tetragonal VAu4 (space group I4/mmm), under biaxial strain of +3% in the (001) plane, other dimensions fixed by r2SCAN => density of states within about 0.2 eV of the Fermi energy 0.666 states/eV per atom, strain energy per atom 29.58 meV per atom, average in-plane stress (tensile positive) 8.684 GPa
tetragonal LiBaTlSb2 (space group I-4m2) by PBEsol => lowest q = 0 optical phonon frequency ν_opt (minus sign if imaginary) 49.87 cm-1
Lu2Ni2Ga (space group Immm) by PBEsol => Debye temperature from elastic constants 268.6 K
Ba2PtSe (space group R-3m) by mBJ => effective mass of electrons 0.42 mₑ
cubic MoW3O8 (space group Pm-3m) by PBEsol => volume 9.9 Å^3/atom
tetragonal TaZnAl2 (space group I4/mmm) by PBEsol => formation enthalpy -0.19 eV/atom
trigonal LaBiO2S (space group P3m1) by PET-OMAD-S (machine-learned potential) => VRH shear modulus G 43.20 GPa, VRH-averaged elastic modulus E 111.8 GPa, C11 143.6 GPa, C12 68.63 GPa, C13 53.40 GPa, C33 175.4 GPa
tetragonal CdHgTe2 (space group P-4m2), 1/1 SL by r2SCAN => density 6.669 g cm⁻³, average nearest-neighbor distance ⟨d_NN⟩ 2.840 Å, unit-cell parameter a 4.648 Å, c 6.548 Å, average distance d_avg from Cd to the 4 nearest atoms 2.838 Å, average distance d_avg from Hg to the 4 nearest atoms 2.847 Å
tetragonal IrAlCu2 (space group P4mm) by vdW-DF3-opt1 => theoretical VBM–CBM gap 0.00 eV
tetragonal Ba2Pb2As2O (space group I4/mmm) by LAK => density of states within about 0.2 eV of the Fermi energy 0.088 states/eV per atom
orthorhombic HfGe3Zr4N2 (space group Fmmm) by r2SCAN+SOC => density of states within about 0.2 eV of the Fermi energy 0.653 states/eV per atom
tetragonal La4Pd3O8 (space group I4/mmm) by PBEsol+DMFT => largest long-lived d-shell local moment in the paramagnetic state 0.229 Bohr magnetons, largest instantaneous d-shell magnetic moment 0.947 Bohr magnetons, quasiparticle mass enhancement 1.817
2H-MoTe2 by r2SCAN+rVV10 => lowest q = 0 optical phonon frequency ν_opt (minus sign if imaginary) 23.61 cm-1, isotropic average of the lattice thermal conductivity tensor at 300 K 18.73 W/m-K, lattice thermal conductivity perpendicular to the c axis at 300 K 26.86 W/m-K, average lattice thermal conductivity of the isotopically pure crystal at 300 K 20.01 W/m-K [experiment: thermal conductivity 2.5 W/(m K) (single crystal, along c, 300 K, TDTR), thermal conductivity 19 W/(m K) (single crystal, in the basal plane, 300 K, beam-offset TDTR)]
rhombohedral CuAlO2 (space group R-3m) by GAM => median photon energy of the optical transitions 6.044 eV
pyrochlore La2Hf2O7 (space group Fd-3m) by r2SCAN => formation enthalpy -3.85 eV/atom
tetragonal Cs2MnI5Br (space group I4mm) by HSE06 => volume 43.1 Å^3/atom